USb2 [Pnma] by PET-OMat-S (machine-learned potential) → volume 27.4 Å³ per atom [lab value: USb2 (P4/nmm): volume 26.59 Å³/atom (diffraction)]
BaAlGeH [P3m1], +1.5% uniaxial strain along [0001], other dimensions held by DFT (PBEsol) → mean electron effective mass 0.25 electron masses
Mg2HgZn2S5 [I-4m2, tetragonal] by r2SCAN+D4 → mean electron effective mass 0.24 electron masses
Ni3In2Te2 [C2/m] by TM → density of states within about 0.2 eV of the Fermi level 0.475 states/eV per atom
Ni3B2 [P4/mbm, tetragonal], P = 6 GPa by DFT (PBEsol) → volume 8.1 Å³ per atom
Hf2Ti2BiSb [I4mm, tetragonal] by TPSS → density of states within about 0.2 eV of the Fermi level 0.631 states/eV per atom
Sr2TaNO3 [Immm, orthorhombic], +3% (001) biaxial strain by PET-OMat-S (machine-learned potential) → energy relative to the unstrained cell 22.13 meV/atom, mean in-plane stress, positive in tension 7.357 GPa
Ga2Al2NAs3 [P-4m2, tetragonal] by GFN1-xTB (tight binding) → volume 19.8 Å³ per atom
C6H4N2Se [P2_1/c, monoclinic] by HSE06+D3(BJ) (remark: without LO-TO splitting) → highest zone-center phonon frequency 3234 cm⁻¹
MgPt2Ga [Fm-3m, cubic] by LAK → volume 15.4 Å³ per atom
Fe2P-type Pd2Si, -1% (10-10) biaxial strain by HISS → density of states within about 0.2 eV of the Fermi level 0.152 states/eV per atom, energy relative to the unstrained cell 1.663 meV/atom, mean in-plane stress, positive in tension -2.058 GPa
sellaite (MgF2) by DFT (PBEsol) → volume 11.0 Å³ per atom [lab value: volume 10.88 Å³/atom (diffraction)]
Ti4Ru2CoCu [Amm2, orthorhombic] by PET-OMat-S (machine-learned potential) → volume 14.3 Å³ per atom
Al8C2S7O [Cm, monoclinic], +1.5% (010) biaxial strain by MS-PBEl → mean electron effective mass 0.35 electron masses
CoPt6Ni5 [Cmmm, orthorhombic] by PBEsol+DMFT → calculated band gap 0.00 eV
AuSnAs [C2, monoclinic] by DFT (PBEsol) → volume 24.2 Å³ per atom
Mn3Ge [P6_3/mmc, hexagonal], uniaxial ε_[1-100] = +2.4%, ε_⊥ = 0 by DFT (PBEsol) → density of states within about 0.2 eV of the Fermi level 1.230 states/eV per atom, spin polarisation near the Fermi level 42.51 %, largest spin moment on one atom 1.501 μB, energy relative to the unstrained cell 6.149 meV/atom, uniaxial stress, positive in tension 7.397 GPa [lab value: unstrained Mn3Ge (hexagonal, P63/mmc): ordered moment 2 μB (for Mn, neutron diffraction)]
Sc2STe2 [R-3m], -0.8% biaxial strain in the (0001) plane by r2SCAN+rVV10 → volume 25.8 Å³ per atom
C2I4O2Pt2 [C2/c, monoclinic], (001)-plane biaxial strain: -2.25%, cell clamped out of plane by r2SCAN+D3(BJ) (remark: doubtful) → mean electron effective mass 1.63 electron masses
Re3Pt12Cu [P4/mmm, tetragonal] by r2SCAN+rVV10 (remark: doubtful: it includes the strain energy of another functional's geometry) → formation energy 0.03 eV per atom
In6PAs5 [C222, orthorhombic], +3% (100) biaxial strain by DFT (PBEsol) → calculated band gap 0.00 eV
Hf4MoSe8Te2 [P3m1, trigonal] by rev-vdW-DF2 → volume 24.7 Å³ per atom
Co5PdAl6 [Cmmm], +1.5% uniaxial strain along [010] by DFT (PBEsol) → net magnetic moment 0.10 μB per atom
Ca2TlGaN2 [P4mm, tetragonal] by SevenNet-0 (machine-learned potential) → lowest optical phonon at the zone centre (negative if imaginary) 60.43 cm⁻¹